Zn2CdBeS4 in No. 160 by DFT (PBEsol) -> minimum optical phonon frequency ω_min at the Γ point (imaginary modes negative) 42.05 cm⁻¹, orientationally averaged electronic relative permittivity εr,∞ 6.019, polarization-averaged long-wavelength refractive index 2.454, Δn (ne − no) 0.054
ZnCu2SiS2Te2 in No. 5, +0.75% (001) biaxial strain by DFT (PBEsol) -> ΔE vs. the undeformed cell 0.807 meV per atom, ⟨σ∥⟩ (tension positive) 0.801 GPa
SnZn2S4 in No. 121 by HSE06 hybrid DFT -> mass density 3.897 g/cm³, average distance from each atom to its closest neighbor 2.365 angstrom, lattice constant a 5.484 angstrom, cell length c 10.71 angstrom, average bond length from S to its 3 closest atoms 2.373 angstrom
AlBiTe3 in No. 11 by PBE0-1/3 (remark: doubtful: the k-mesh, or the interpolation on it, may be too coarse) -> calculated direct gap Eg,dir 1.875 eV
HfScYMgO6 in No. 146, -3.6% (0001) biaxial strain by DFT (PBEsol) -> static dielectric constant ε0 15.3
cadmium sulphide in No. 160 by r2SCAN meta-GGA -> cell volume per atom 25.4 Å3/atom; vs experimental value: CdS (F-43m): volume 24.81 Å³/atom (diffraction)
rhombohedral BFO in No. 161, +2% (10-10) biaxial strain by DSH -> calculated direct gap Eg,dir 4.566 eV, largest on-site spin moment 4.337 Bohr magnetons; vs experimental value: unstrained BiFeO3 (R3c): ordered moment 3.75 μB (for Fe)
ZnPb3S4 in No. 123 by DFT (PBEsol) -> cell volume per atom 23.8 Å3/atom
ordered Bi2Se0.5Te2.5 in No. 166, ε_[1-100] = +0.8%, uniaxial by r2SCAN+rVV10 -> average lateral strain -0.270 %
Ge2P2Te5 in No. 164 by r2SCAN meta-GGA -> calculated direct gap Eg,dir 0.294 eV
Pt3CaSi in No. 107 by r2SCAN+SOC -> density of states within about 0.2 eV of the Fermi energy 0.235 states/eV per atom
Al3PtNb2 in No. 65 by WC -> density of states within about 0.2 eV of the Fermi energy 0.345 states/eV per atom
magnesium germanium nitride in No. 166, -1.5% (10-10) biaxial strain by HSE06+BSE -> n(589 nm) with excitonic effects 2.484
Al3PtHf2 in No. 65 by HSE06 hybrid DFT -> calculated E_gap 0.00 eV
ordered Si0.5Ge0.25Sn0.25 in No. 156 by vdW-DF3-opt1 -> cell volume per atom 24.2 Å3/atom
In2Si2S3O3 in No. 1, ε_[001] = +2%, uniaxial by r2SCAN meta-GGA -> cell volume per atom 17.4 Å3/atom
AlIn3N3P in No. 8 by HSE06 hybrid DFT -> enthalpy of formation -0.21 eV per atom
MgBeSe2 in No. 115 by r2SCAN meta-GGA -> conduction-band effective mass 0.46 m_0
InGaS2 in P21/m by HSE06 hybrid DFT -> lattice constant a 6.930 angstrom, lattice constant b 3.720 angstrom, cell length c 9.586 angstrom, mass density 3.544 g/cm³, average distance from each atom to its closest neighbor 2.374 angstrom, β angle of the conventional unit cell 109.5 deg
Cu4AgNb in No. 216, in the unit cell of NbRuCu4 by SevenNet-0 (machine-learned potential) (remark: without LO-TO splitting) -> highest optical phonon frequency at Γ 352 cm⁻¹
Na2ScInCl6 in R3 by DFT (PBEsol) -> minimum optical phonon frequency ω_min at the Γ point (imaginary modes negative) 47.86 cm⁻¹, orientationally averaged electronic relative permittivity εr,∞ 3.494, polarization-averaged long-wavelength refractive index 1.869, Δn (ne − no) 0.011
BaSrScNbO6 in Cm by HSE06 hybrid DFT -> calculated E_gap 4.40 eV
CuRhAgSi in No. 216, in the unit cell of IrRhCuSi by r2SCAN+SOC -> density of states within about 0.2 eV of the Fermi energy 0.405 states/eV per atom, average electron speed at the Fermi level 7.928 10⁵ m/s
ordered Hf0.75Ti0.25S2 in No. 12 by vdW-DF-cx (remark: doubtful: it includes the strain energy of another functional's geometry) -> enthalpy of formation -1.63 eV per atom
L12 Ni3Mn, +1.6% (001) biaxial strain by MEAM (force field) -> minimum optical phonon frequency ω_min at the Γ point (imaginary modes negative) 196.7 cm⁻¹
RuZrSi2 in No. 166 by MS2 -> cell volume per atom 15.6 Å3/atom
Zn2AuPtSr2Si4 in No. 21 by DFT-LDA (remark: doubtful: it includes the strain energy of another functional's geometry) -> ΔH_mix relative to SrAuZnSi2 (I-4m2) and SrPtZnSi2 (I-4m2) -5.028 meV per atom
MoAs in P4/nmm by rSCAN -> cell volume per atom 15.6 Å3/atom
In2CH2 in P-3m1 by DFT-LDA -> conduction-band effective mass 0.44 m_0
magnesium cyanamide in No. 194, strained +0.75% in shear between [1-100] and [11-20] by DFT (PBEsol) (remark: without LO-TO splitting) -> highest optical phonon frequency at Γ 2281 cm⁻¹
V2NbTa2N5 in No. 156 by TM -> density of states within about 0.2 eV of the Fermi energy 0.072 states/eV per atom
InNaCs2Br2Cl4 in No. 139 by HSE06 hybrid DFT (remark: doubtful: it includes the strain energy of another functional's geometry) -> ΔH_mix relative to Cs2NaInCl6 (Fm-3m) and Cs2NaInBr6 (Fm-3m) 4.627 meV per atom